Simulation summary

PBEsol predicts that PbFI (P4/nmm) has a lowest zone-centre optic mode frequency (negative when imaginary) of 40.18 cm-1.

r²SCAN gives orthorhombic Sr2AuSb (Amm2, no. 38) a ΔE relative to Fm-3m of 41.00 meV per atom.

HSEsol gives orthorhombic Zr4CN (Cmmm, no. 65) (-2% equibiaxial strain in (010)) a calculated band gap Eg of 0.0 eV.

HSE06 predicts that AlB2N3 (P-4m2) (+0.5% biaxial strain in the (001) plane) has a volume of 7 A^3/atom.

r²SCAN gives monoclinic Rh4As4SO3 (Cm, no. 8) a directionally averaged hole effective mass (harmonic mean) of 0.675 m0.

BEEF-vdW predicts that ThCr2Si2-type SrCo2Si2 has a volume of 17 A^3/atom.

PBEsol+DMFT predicts that tetragonal ZnFeSb (P4/nmm, no. 129) (at the lattice parameters of CuFeSb) has a largest local d moment surviving at long times in the paramagnet of 1.557 μB, a max. d-shell μ_inst of 2.163 μB and a m*/m_band of 3.137.

r²SCAN gives tetragonal SrAuCuGe2 (I-4m2, no. 119) (+0.75% equibiaxial strain in (001)) a N(E) within ~0.2 eV of EF of 0.303 states/eV per atom, a strain energy Es of 0.843 meV per atom and a mean biaxial stress (tension positive) of 0.952 GPa.

rev-vdW-DF2 predicts that orthorhombic tantalum nitride (Cmcm, no. 63) has a N(E) within ~0.4 eV of EF of 0.260 states/eV per atom.

WC predicts that LaPdMnGe2 (I-4m2) (+2% biaxial strain in the (110) plane) has a calculated band gap Eg of 0.0 eV.

r²SCAN predicts that tetragonal WRh (P4/nmm, no. 129) has a N(E) within ~0.2 eV of EF of 0.846 states/eV per atom.

r²SCAN gives tetragonal YZrIr2Al (I-4m2, no. 119) a N(E) within ~0.2 eV of EF of 0.713 states/eV per atom.

r²SCAN predicts that Hf2TaNb3C4 (C2) has a formation energy per atom of -0.8 eV per atom.

PBEsol0 gives rhombohedral Sr2AuAs (R3m, no. 160) (remark: doubtful: it includes the strain energy of another functional's geometry) a ΔE relative to Fm-3m of 100.4 meV per atom.

In experiments on CuGaS2 (I-42d), the volume is 18.72 Å³/atom (diffraction). OFR2 gives CuAu-ordered CuGaS2 (P-4m2) a volume of 18 A^3/atom.

As measured, NiTe2 (P-3m1) has a volume of 22.94 Å³/atom (diffraction). PET-OMat-S (machine-learned potential) gives NiTe2 (Pa-3) a volume of 22 A^3/atom.

PET-OMAD-S (machine-learned potential) gives Ge3Sn6C (R3m) a volume of 27 A^3/atom.

r²SCAN predicts that tetragonal InGa6Sb7 (I-4m2, no. 119) has a volume of 30 A^3/atom.

SCAN+rVV10 gives PbMg5Se6 (C2/m) a formation energy per atom of -1.2 eV per atom.

PET-OMat-S (machine-learned potential) predicts that cubic Rb2AuCl (Fm-3m, no. 225) has a volume of 35 A^3/atom.

r²SCAN gives tetragonal Na2HgSiS4 (I-42m, no. 121) a volume of 24 A^3/atom.

PET-OMAD-S (machine-learned potential) gives cubic Cs2SrCdCl6 (Fm-3m, no. 225) (+1.6% equibiaxial strain in (110)) a strain energy Es of 2.041 meV per atom and a mean biaxial stress (tension positive) of 0.630 GPa.

HSE06 predicts that tetragonal MnZnSe2 (P-4m2, no. 115) (remark: not the ground state) has a directionally averaged hole effective mass (harmonic mean) of 0.387 m0 and a max. atomic spin moment ms of 4.526 μB.

r²SCAN predicts that tetragonal Sr3CaS2O2 (P4/mmm, no. 123) has a calculated band gap Eg of 2.6 eV.